Computed values

formula & symmetry & system & theory & remark & result & lab value \\
\hline
SmAuBi2 & P4/nmm & - & DFT (PBEsol) & - & bulk modulus 71 GPa & - \\
AlPSeZn & R3m, rhombohedral & - & r2SCAN+rVV10 & - & density 3.94 g/cm³; energy above competing phases 8 meV/atom; cohesive energy 3.69 eV/atom & - \\
BaTeF & P21/c & - & r2SCAN meta-GGA & - & energy of formation -2.69 eV per atom & - \\
CdPo & F-43m, cubic & - & HSE06 hybrid DFT & - & calculated least direct gap 0.18 eV & - \\
Pb2Bi2Ti4O13 & Imm2 & - & HSE06 hybrid DFT & - & calculated least direct gap 2.43 eV; calculated band gap with spin-orbit coupling 1.79 eV; density 7.53 g/cm³; energy above competing phases 53 meV/atom & - \\
AgAsCa2Ni2O12V2 & P2_1/c, monoclinic & - & r2SCAN+U & the magnetic order is undecided & net moment 0.00 μB per atom & - \\
BaPt2B2 & I4/mmm & (102) surface & DFT-LDA & - & work function 4.10 eV & - \\
BaBi3ClO4Se & P4/nmm, tetragonal & (001)-oriented surface & r2SCAN meta-GGA & - & ionization potential 4.76 eV & - \\
Ba2DyBiO6 & R-3 & - & HSE06 hybrid DFT & 4f moments left out & net moment 0.00 μB per atom & - \\
thallium bismuth telluride TlBiTe2 & P6_3/mmc, hexagonal & (0001)-oriented surface & r2SCAN+rVV10 & - & surface energy 0.31 J/m² & - \\
intermetallic Th2Ni2InBi & I-42d, tetragonal & - & r2SCAN meta-GGA & - & net moment 0.00 μB per atom & - \\
copper zinc tantalum oxide CuZnTa2O7 & Pc, monoclinic & - & r2SCAN+U & - & energy of formation -2.48 eV per atom & - \\
vanadium manganese cobalt germanide VMn2Co3Ge3 & Pnma, orthorhombic & (100)-oriented surface & r2SCAN meta-GGA & - & surface energy 1.61 J/m² & - \\
ordered SnAs1.5P0.5 & Imm2, orthorhombic & temperature: 300 & Boltzmann equation in r2SCAN+rVV10 & relaxed again to a c axis 10% shorter than its try's & mean lattice thermal conductivity at 300 K by the Boltzmann equation in r2SCAN 6.45 W/(m K); lattice thermal conductivity in its worst direction at 300 K by the Boltzmann equation in r2SCAN 2.40 W/(m K); ratio of the best direction's lattice thermal conductivity to the worst's at 300 K by the Boltzmann equation in r2SCAN 3.63; mean width of the phonons, as a share of their frequency, at 300 K by the Boltzmann equation in r2SCAN 1.19 %; share of the lattice thermal conductivity that is tunnelling between modes at 300 K by the Boltzmann equation in r2SCAN 1.12 % & - \\
BF7S & Pnma, orthorhombic & - & HSE06 hybrid DFT & - & calculated band gap 7.60 eV & - \\
Ge4S5 & Cmcm, orthorhombic & - & r2SCAN+D4 & - & calculated band gap 1.22 eV & - \\
scandium cadmium nitride Sc3CdN & Pm-3m, cubic & - & r2SCAN meta-GGA & - & shear modulus 88 GPa; Young's modulus 209 GPa & - \\
Pt3As2Se9 & P31m & carriers: electrons & HSE06 hybrid DFT & - & electron mass in HSE06, in the lightest direction 0.92 mₑ; electron mass in HSE06, in the heaviest direction 1.56 mₑ; assured density-of-states mass of the electrons in HSE06 1.41 mₑ; complexity factor of the electrons in HSE06 6.1; assured complexity factor of the electrons in HSE06 1.1; least vertical distance from the electrons' band to the next, near its edge, in HSE06 0.04 eV & - \\
CdSiTe4Tl2 & I-42m, tetragonal & temperature: 600, bands: hse06, carriers: electrons, doping: 19 & strained cells' stresses (r2SCAN) & - & longitudinal modulus, as AMSET was given it 39 GPa & - \\
zinc beryllium sulfide ZnBeS2 & I-42d, tetragonal & - & G0W0 with spin-orbit coupling & - & calculated band gap 4.71 eV & - \\
H2N5NbZr5 & R3m, rhombohedral & - & r2SCAN meta-GGA & - & energy of formation -1.53 eV per atom & - \\
tantalum vanadium oxide TaVO5 & P2_1/c, monoclinic & - & r2SCAN+U & - & energy of formation -2.79 eV per atom & - \\
O8SnTe3 & Ia-3, cubic & - & HSE06 hybrid DFT & - & volume 15.2 Å³ per atom & volume = 14.42 Å³/atom (diffraction) \\
niobium cobalt germanide Nb4CoGe & P4/mcc, tetragonal & - & r2SCAN meta-GGA & - & energy of formation -0.27 eV per atom & - \\
rubidium sodium magnesium antimonide RbNaMgSb & P4/nmm, tetragonal & - & r2SCAN meta-GGA & - & density 2.95 g/cm³; energy above competing phases 41 meV/atom; cohesive energy 2.04 eV/atom; states at Fermi level 0.15 per eV per atom & - \\
Bi4AsO4Te & Cmmm & (201) surface & r2SCAN meta-GGA & - & surface energy 0.23 J/m² & - \\
lithium niobium oxide LiNbO3 & P2_12_12, orthorhombic & - & HSE06 hybrid DFT & - & density 4.56 g/cm³ & LiNbO3 (trigonal, R3c): density = 4.64 g/cm³ (X-ray density) \\
Ni10O16Si3 & R-3m, rhombohedral & - & r2SCAN meta-GGA & - & energy of formation -1.74 eV per atom & - \\
mitrofanovite Pt3Te4 & - & - & r2SCAN+D4 & - & shear modulus 34 GPa; Young's modulus 86 GPa & - \\
LaCrO3 & Pnma & - & r2SCAN+U & - & energy of formation -3.20 eV per atom & formation enthalpy = -1536 kJ/mol (298.15 K, from solid-state cell emf measured at 875-1175 K) \\
Cl3Ge & R-3c, rhombohedral & - & r2SCAN+rVV10 & - & volume 23.3 Å³ per atom & - \\
yttrium hafnium oxide Y2HfO5 & Cmcm, orthorhombic & - & HSE06 hybrid DFT & - & lattice thermal conductivity along a at 300 K by the Boltzmann equation in HSE06 11.99 W/(m K); lattice thermal conductivity along b at 300 K by the Boltzmann equation in HSE06 8.10 W/(m K); lattice thermal conductivity along c at 300 K by the Boltzmann equation in HSE06 12.78 W/(m K); free path beyond which half of the heat is carried at 300 K by the Boltzmann equation in HSE06 61.3 nm; mean lattice thermal conductivity with one isotope of each element at 300 K by the Boltzmann equation in HSE06 10.98 W/(m K); share of the heat-carrying phonons' scattering that is by four-phonon collisions at 300 K by the Boltzmann equation in HSE06 4.7 % & - \\